Computed values

formula  symmetry  theory  remark  calculated E<sub>gap</sub> [eV]  experimental value
beta-GaAlO<sub>3</sub>  -  r2SCAN  -  3.99  GaAlO3 (alloy, R-3c): band gap 6.45 eV (film, XPS energy-loss onset)
ordered In<sub>0.25</sub>Al<sub>0.75</sub>N  Cm  r2SCAN  -  2.75  -
ZnTe  P42/mnm  GW (G₀W₀@HSE06)  -  2.89  ZnTe (cubic, F-43m): band gap 2.25 eV (300 K)
Nb2VO6  P42/mnm  r²SCAN+U  -  0.32  -
OsReCN<sub>3</sub>  P2<sub>1</sub>  HSE06  -  0.00  -
YBiIn<sub>2</sub>O<sub>6</sub>  R3  r²SCAN+rVV10  -  3.14  -
Sr<sub>2</sub>Ca<sub>2</sub>MnTiGe<sub>2</sub>O<sub>12</sub>  P1  HSE06  -  2.95  -
Sc<sub>2</sub>VN<sub>3</sub>  P-3m1  r2SCAN  -  0.00  -
GaCr2VN2  Cmcm  r2SCAN  -  0.00  -
palmierite-type Sr<sub>3</sub>V<sub>2</sub>O<sub>8</sub>  -  HSE06  -  5.29  band gap 3.45 eV (powder, 295 K, UV-visible diffuse reflectance)
Y4Zr4O5N4I6  P-4m2  r²SCAN+rVV10  -  1.66  -
K<sub>3</sub>Mn<sub>4</sub>Ta<sub>3</sub>O<sub>17</sub>  P3m1  HSE06  -  2.87  -
InNbWN<sub>4</sub>  Cc  r2SCAN  -  0.33  -
Rb3OI  Pm-3m  HSE06  -  1.71  -
WMnCo<sub>2</sub>  Fm-3m  r2SCAN  -  0.00  -
YB<sub>4</sub>  P4/mbm  revTPSS  -  0.00  band gap 0 eV (tetragonal, a metal, no gap)
Fe3O4  P2/m  r²SCAN+U  -  1.07  -
Y<sub>2</sub>MoN<sub>3</sub>  C2/c  r2SCAN  -  0.00  -
NiGeWO<sub>6</sub>  P2/c  r²SCAN+U  -  2.83  -
Ga2Te  P-1  r²SCAN+rVV10  -  0.00  -
NaLaScTaO<sub>6</sub>  Pc  r2SCAN  -  3.98  -
HoOCl  P4/nmm  r²SCAN+rVV10  4f levels left out  5.57  -
RbBeNbO4  Pna21  HSE06  -  6.15  -
MgSnO  Pmma  r²SCAN+rVV10  -  0.00  -
Li<sub>3</sub>ScNi<sub>2</sub>  Cm  r2SCAN  -  0.00  -
CrS  C2/c  HSE06  -  1.68  -
Ga<sub>3</sub>P<sub>4</sub>  Cm  r²SCAN+rVV10  -  0.27  -
Na<sub>4</sub>Cu<sub>2</sub>NiF<sub>10</sub>  P2<sub>1</sub>  HSE06  -  3.80  -
Cs<sub>5</sub>InTe<sub>4</sub>  P-42m  r²SCAN+rVV10  -  1.66  -
ordered Ba<sub>0.75</sub>Ca<sub>0.25</sub>O  Amm2  HSE06  -  3.75  -
NiZrWN<sub>4</sub>  Pnma  r2SCAN  -  1.54  -
Mn3HTe2Br  P2221  HSE06  -  0.78  -